When CsRhF7 (C2/m) is calculated with r2SCAN, the volume is 17.9 Å³/atom. We ran r2SCAN on Mo2NiC2 (I4/mmm) and found that its shear modulus is 121.9 GPa and its Young's modulus is 318 GPa. When ZrH (R-3m, No. 166) is calculated with r2SCAN, the net magnetic moment is 0.00 μB/atom. When Cs4Mg2MoP4 (P-42m, No. 111) is calculated with r2SCAN, the formation energy is -0.55 eV/atom. We ran r2SCAN on MnCr2S4 (P63mc) and found that its net magnetic moment is 0.86 μB/atom. In experiments on MnCr2S4 (spinel, Fd-3m), the saturation moment per atom is 0.181 μB (4.2 K, at 10 kOe). We ran r²SCAN+rVV10 on TiMnRh4Al2 (P4/mmm, No. 123) and found that its theoretical band gap is 0.00 eV. When RbAg2As (I41/amd) is calculated with r2SCAN, the net magnetic moment is 0.00 μB/atom. When GdCu3S3 (R-3) is calculated with PBE, the volume is 18.0 Å³/atom. We ran r2SCAN on Nb3N (R-3c, No. 167) and found that its formation energy is -0.72 eV/atom. We ran r2SCAN on CoPd12B6 (R-3) (remark: the magnetic order is undecided) and found that its largest atomic moment is 2.09 μB, its magnetisation is 0.00 T, its size of the spin polarisation at Fermi level is 0.0 % and its lead of parallel spins over the best other order is -3 meV per magnetic atom. When SrCuP (P63/mmc, No. 194) is calculated with PBE, the net magnetic moment is 0.00 μB/atom. We ran PBE on Fe2NiGa inverse Heusler alloy and found that its largest atomic moment is 2.64 μB, its magnetisation is 1.19 T, its size of the spin polarisation at Fermi level is 6 % and its lead of parallel spins over the best other order is 82 meV per magnetic atom. Measurements on it find a saturation moment per atom of 1.222 μB (inverse Heusler, Hg2CuTi type, SQUID magnetometry). When Mg2AlB2 (R-3m, No. 166) is calculated with r2SCAN, the net magnetic moment is 0.00 μB/atom. When NaW2O6 (P4/mmm, No. 123) (compare: elements) is calculated with PBEsol, the volume in PBEsol is 12.52 Å³ per atom and the formation energy in PBEsol is -2.234 eV per atom. When K3Mo2Br3Cl6 (P1, No. 1) is calculated with r²SCAN+U+rVV10, the theoretical band gap is 3.37 eV. We ran r2SCAN on NaLi2MgF5 (Cmcm, No. 63) and found that its theoretical band gap is 7.47 eV.